crystal  symmetry  system  theory  remark  result  measured
Ni7Ti4Ge6  Im-3m  Zn_Ni (6-fold site), sublattice concentration 1/14  r2SCAN  -  lattice constant a 7.704 Å; mean distance from the doped site to its 6 nearest neighbours 2.486 Å; change in volume per atom 1.591 %  -
Bi2Ba5P  P-1  Ge_Bi, sublattice concentration 1/8  r2SCAN  -  lattice constant a 8.192 Å; lattice constant b 9.121 Å; lattice constant c 10.36 Å; mean distance from the doped site to its 8 nearest neighbours 3.578 Å; change in volume per atom -1.045 %  -
MgSiO3 post-perovskite  Cmcm  -  HSE06  -  lattice constant a 2.679 Å; lattice constant b 9.081 Å; lattice constant c 6.641 Å  -
AuNi2PtSc4  R-3m  -  r2SCAN  -  lattice constant a 4.589 Å; lattice constant c 22.60 Å; density 8.329 g/cm³; mean distance to the nearest neighbour 2.757 Å; shortest distance between two atoms 2.726 Å  -
MgSr2SO6  Fm-3m  -  r2SCAN  -  lattice constant a 7.529 Å  -
Co2Te2ClBr  Pmm2  -  r2SCAN+rVV10  -  lattice constant a 3.563 Å; lattice constant b 5.127 Å; lattice constant c 7.285 Å; density 6.095 g/cm³; mean distance to the nearest neighbour 2.410 Å; mean spacing of the layers 7.285 Å  -
ZnAuYLa  P4mm  -  r2SCAN  -  lattice constant a 3.661 Å; lattice constant c 7.347 Å  -
V3Cu  Pm-3n  Mo substituting for V, 1 in 24  PBEsol  -  lattice constant a 4.659 Å; mean distance from the doped site to its 14 nearest neighbours 2.725 Å; change in volume per atom 0.624 %  -
Sn2MoHfSe8  -  Bi_Sn in a sheet, sublattice concentration 1/6  r2SCAN  doubtful: the cells may differ in a second way, such as a distortion that only some of them made, so their differences needn't come from the stated change  lattice constant a 7.533 Å; lattice constant b 13.55 Å; change in area per atom 2.954 %  -
AlNb2C MAX phase  -  Ru_Al, sublattice concentration 1/8  r2SCAN  -  lattice constant a 3.106 Å; lattice constant c 13.92 Å; mean distance from the doped site to its 12 nearest neighbours 2.981 Å; change in volume per atom -0.136 %  -
OsK2CsO4  I-4m2  -  r2SCAN  -  lattice constant a 6.435 Å; lattice constant c 7.675 Å  -
Al8Mn5  R3m  Ti_Mn (next to 8 Al and 4 Mn), sublattice concentration 1/10  PBEsol  -  lattice constant a 12.59 Å; lattice constant c 7.699 Å; mean distance from the doped site to its 12 nearest neighbours 2.707 Å; change in volume per atom 2.618 %  -
Ga12FeY4  Im-3m  -  r2SCAN  -  lattice constant a 8.554 Å  a = 8.565 Å
palmierite-type Nb2Ba3O8  -  H_O (2-fold site), sublattice concentration 1/16  r2SCAN  -  lattice constant a 6.072 Å; lattice constant c 21.31 Å; mean distance from the doped site to its nearest neighbour 1.842 Å; change in volume per atom 0.106 %  -
TaVPt6  P4/mmm  Nb substituting for V, 1 in 4  r2SCAN  -  lattice constant a 3.954 Å; lattice constant c 7.895 Å; mean distance from the doped site to its 12 nearest neighbours 2.792 Å; change in volume per atom 0.645 %  -
GaY2Si2  P4/mbm  -  r2SCAN  -  lattice constant a 6.970 Å; lattice constant c 4.235 Å  -